[r²SCAN] LaAu4Sb in F-43m, 197Au Mössbauer spectrum: quadrupolar splitting for Au = -2.42 mm/s, EFG V_zz (Au) = -22.8 ×10²¹ V/m², EFG asymmetry parameter η at the Au site = 0.00
[r2SCAN+rVV10 with HSE06 band edges] 2D heterostructure Bi2Te2Se/WSi2N4: electron barrier from WSi2N4 into Bi2Te2Se = -2.090 eV
[r2SCAN with spin–orbit coupling] VFeCu in #63: MAE/V = 0.034 MJ/m³, magnetic anisotropy energy (MAE) = 0.0040 meV per magnetic atom
[r²SCAN] Ca3AuGa3 in #12, Au-197 Moessbauer spectrometry: quadrupolar splitting for Au = 2.06 mm/s, EFG V_zz (Au) = 19.4 ×10²¹ V/m², EFG asymmetry parameter η at the Au site = 0.05
[r2SCAN with HSE06 band edges] LaBiCu2O2Se2 in #99, F_O, in the growth that favours it most: formation energy E_f of the defect with charge +1 for a Fermi level at the top of the valence band = 0.45 eV
[HSE06 with spin–orbit coupling] magnesium hydrogen selenite in #14, negative charge carriers (e⁻): absolute Seebeck coefficient S(T = 900 K) at doping level N = 1e+18 cm⁻³ = -735 uV/K, absolute Seebeck coefficient S(T = 900 K) at doping level N = 1e+19 cm⁻³ = -537 uV/K, absolute Seebeck coefficient S(T = 900 K) at doping level N = 1e+20 cm⁻³ = -341 uV/K, absolute Seebeck coefficient S(T = 900 K) at doping level N = 1e+21 cm⁻³ = -158 uV/K
[r2SCAN with spin–orbit coupling] GdY2N3 in #164: MAE/V = -0.66 MJ/m³, magnetic anisotropy energy (MAE) = -0.37 meV per magnetic atom
[r2SCAN with spin–orbit coupling] Ti2VPd in #123: MAE/V = 0.096 MJ/m³, magnetic anisotropy energy (MAE) = 0.037 meV per magnetic atom
[HSE06 with spin–orbit coupling] CoAuS2 in #194: Seebeck coefficient along a at zero doping and T = 600 K = -122 uV/K
[r2SCAN with spin–orbit coupling] FeRh6Cu in #123: orbital moment μ_L of Fe for spins parallel to the c axis = 0.055 Bohr magnetons, orbital moment μ_L of Cu for spins parallel to the c axis = 0.009 Bohr magnetons, orbital magnetic moment of iron with spins along [110] = 0.062 Bohr magnetons, orbital magnetic moment of copper with spins along [110] = 0.005 Bohr magnetons
[r²SCAN] Sr3Ni4Ir2As6 in #71, Ir-193 Moessbauer spectrometry: quadrupolar splitting for Ir = -1.43 mm/s, EFG V_zz (Ir) = -8.39 ×10²¹ V/m², EFG asymmetry parameter η at the Ir site = 0.83
[HSE06 with spin–orbit coupling] ordered Hg0.25Zn0.75Se in #31, positive charge carriers (holes): (S²σ/τ)_max at T = 600 K subject to abs(S) ≥ 100 μV/K = 16 ×10¹⁰ W/(m K² s)
[r2SCAN with spin–orbit coupling] NiRh2Pt in P4/mmm: MAE/V = 1.51 MJ/m³, magnetic anisotropy energy (MAE) = 0.17 meV per magnetic atom, μ₀H_a = 7.6 T
[r2SCAN with spin–orbit coupling] Fe6AlSi in P4/mmm: MAE/V = 0.14 MJ/m³, magnetic anisotropy energy (MAE) = 0.014 meV per magnetic atom, μ₀H_a = 0.20 T, magnetic hardness parameter = 0.24, upper limit of the energy product = 251 kJ/m³
[r2SCAN with spin–orbit coupling] Ba2PdF6 in Cmce (remark: The holes are so heavy that they may hop rather than move in bands, which the calculation assumes): intrinsic carrier concentration n_i at T = 900 K = 7.2e+15 cm^-3
[r²SCAN] Hf3IrN in Cmcm, 193Ir Mössbauer spectrum: quadrupolar splitting for Ir = 6.56 mm/s, EFG V_zz (Ir) = 40.8 ×10²¹ V/m², EFG asymmetry parameter η at the Ir site = 0.52
[HSE06] Si7C in #215, Si 2p3/2 photoelectron line: BE relative to E_F = 99.04 eV
[r2SCAN+rVV10] Ba5Hg2Sb4O2 in #12: EFG V_zz (Hg) = -11.3 ×10²¹ V/m², EFG asymmetry parameter η at the Hg site = 0.47, Hg quadrupolar coupling constant C_Q (absolute value) = 106 MHz, highest-frequency Hg NQR line = 54.8 MHz
[r²SCAN] lanthanum pentaphosphate in #14, at 300 K: median lifetime of phonons carrying heat along the best-conducting direction = 1.9 ps
[r²SCAN] Ti3MoIr2 in P4/mmm: EFG V_zz (Ir) = -19.5 ×10²¹ V/m², EFG asymmetry parameter η at the Ir site = 0.00
[HSE06 with spin–orbit coupling] monoclinic strontium carbide, positive charge carriers (holes): absolute Seebeck coefficient S(T = 600 K) at doping level N = 1e+18 cm⁻³ = 837 uV/K, absolute Seebeck coefficient S(T = 600 K) at doping level N = 1e+19 cm⁻³ = 639 uV/K, absolute Seebeck coefficient S(T = 600 K) at doping level N = 1e+20 cm⁻³ = 441 uV/K, absolute Seebeck coefficient S(T = 600 K) at doping level N = 1e+21 cm⁻³ = 245 uV/K
[r²SCAN] Ba6AuIn2N in P21/c: EFG V_zz (Au) = 4.20 ×10²¹ V/m², EFG asymmetry parameter η at the Au site = 0.77, Au quadrupolar coupling constant C_Q (absolute value) = 55.5 MHz, highest-frequency Au NQR line = 30.4 MHz
[HSE06] SnSb3(PO4)4 in #6: calculated minimum direct band gap = 1.90 eV, calculated band gap with SOC = 1.88 eV
[HSE06] CdSnxSi1−xAs2 (x = 0.5) in #122, random solid solution: calculated band gap with SOC = 0.73 eV
[r2SCAN with hybrid band edges] a-Ti0.7Ta0.3O2.15/GaN heterojunction (remark: a learned potential made the glass; this method failed a lab check: barrier for electrons): ΔE_c (Ti0.7Ta0.3O2.15 relative to GaN) = 0.794 eV
[r2SCAN+rVV10 with HSE06 band edges] Pb2ZrTiO6(110) (I4mm) [perovskite (100)]/BaZrO3(100) (Pm-3m) heterointerface (remark: this method missed its lab check): electron barrier from BaZrO3 into Pb2ZrTiO6 = -0.85 eV
[r²SCAN] Cu2AsCl6 in C2/c: D_sw = 180 meV Å², exchange stiffness A = 0.34 pJ/m
[r2SCAN with spin–orbit coupling] manganese aluminum germanide in #62: MAE/V = 0.35 MJ/m³, magnetic anisotropy energy (MAE) = 0.094 meV per magnetic atom [observed: MnAlGe (P4/nmm): magnetic anisotropy constant = 0.97 MJ/m³ (before correction for the dipole–dipole interaction energy, extrapolated to 0 K, by magnetisation measurements, on a single crystal)]
[r2SCAN+rVV10] oxygen in #69: valence-band separation E_v1 − E_v2 within the VBM spin channel = 0.33 eV
[HSE06] lacunar spinel GaMo4Se8: calculated minimum direct band gap = 1.13 eV
[r²SCAN] Y4IrAg in #216: EFG V_zz (Ir) = 25.2 ×10²¹ V/m², EFG asymmetry parameter η at the Ir site = 0.00, Ir quadrupolar coupling constant C_Q (absolute value) = 497 MHz, highest-frequency Ir NQR line = 248 MHz
[r2SCAN with spin–orbit coupling] TiCrGeC in P-3m1: orbital moment μ_L of Cr for spins parallel to the c axis = -0.013 Bohr magnetons, chromium orbital moment m_orb for S ∥ a = -0.010 Bohr magnetons